Computed values

| Compound | Space group | System | Functional | Remark | Result | measured |
|---|---|---|---|---|---|---|
| CoB | Pnma | -3.6% uniaxial strain along [100] | SevenNet-l3i5 (machine-learned potential) | - | elastic strain energy 7.568 meV/atom; σ (uniaxial, tension positive) -8.783 GPa | - |
| beta-stannous fluoride | - | - | rev-vdW-DF2 | - | theoretical density 4.938 g/cc; mean distance to the closest neighbouring atom 2.139 angstrom; lattice parameter b 5.373 angstrom; unit-cell edge length c 8.283 angstrom; average distance from the Sn site to its 2 nearest neighbors 2.141 angstrom | a = 4.989, b = 5.139, c = 8.478 Å (powder, diffraction, on the paper's own axes); SnF2 (C2/c): density 4.85 g/cm³ (293 K) |
| trigonal zinc silicon nitride | No. 156 | -0.8% uniaxial strain along [1-100] | PBEsol | - | elastic strain energy 0.577 meV/atom; σ (uniaxial, tension positive) -2.110 GPa | - |
| tetragonal Cd₂S₂SeZn | No. 119 | +1% biaxial strain in the (001) plane | WC | - | elastic strain energy 0.790 meV/atom; mean biaxial stress (tension positive) 0.550 GPa | - |
| tetragonal cadmium chloride | No. 115 | - | PBE+D3 | doubtful: it includes the strain energy of another functional's geometry | energy difference ΔE with respect to the R-3m phase 63.26 meV/atom | - |
| orthorhombic AlB₃N₄ | No. 25 | at 1 GPa | PET-OMAD-S+D3(BJ) (machine-learned potential) | - | atomic volume 10 Å³ per atom | - |
| cubic yttrium hexaboride | No. 221 | - | PBE | - | Poisson's ratio (Voigt–Reuss–Hill average) 0.300; isotropic aggregate VP 8.615 km s⁻¹; polycrystalline shear wave velocity 4.603 km s⁻¹; ΘD (elastic) 714.7 K | Debye temperature 706 K (CaB6-type cubic, single crystal, calorimetric, low-temperature specific heat) |
| cubic lead zirconate | No. 221 | on the lattice of PbTiO3 | PBE+rVV10L | - | lowest optical-branch frequency at the BZ center (negative for an imaginary mode) -192.4 1/cm | - |
| monoclinic AuHgP₂Pb | No. 8 | - | PBEsol | - | a-axis length 11.24 angstrom; lattice parameter b 3.233 angstrom; unit-cell edge length c 12.55 angstrom; theoretical density 10.13 g/cc; mean distance to the closest neighbouring atom 2.493 angstrom; conventional unit cell angle β 106.6 degrees | - |
| rhombohedral C₃MoTaW | No. 146 | - | r2SCAN | - | mean density of states in a window of roughly ±0.2 eV centred on EF 0.423 states/eV per atom | - |
| baddeleyite-type TiO2 | P21/c | - | PBE | - | atomic volume 10 Å³ per atom | volume 8.68 Å³/atom (diffraction) |
| YSc2N3 | C2/m | - | LDA | - | formation energy from the elements -2.2 eV atom⁻¹ | - |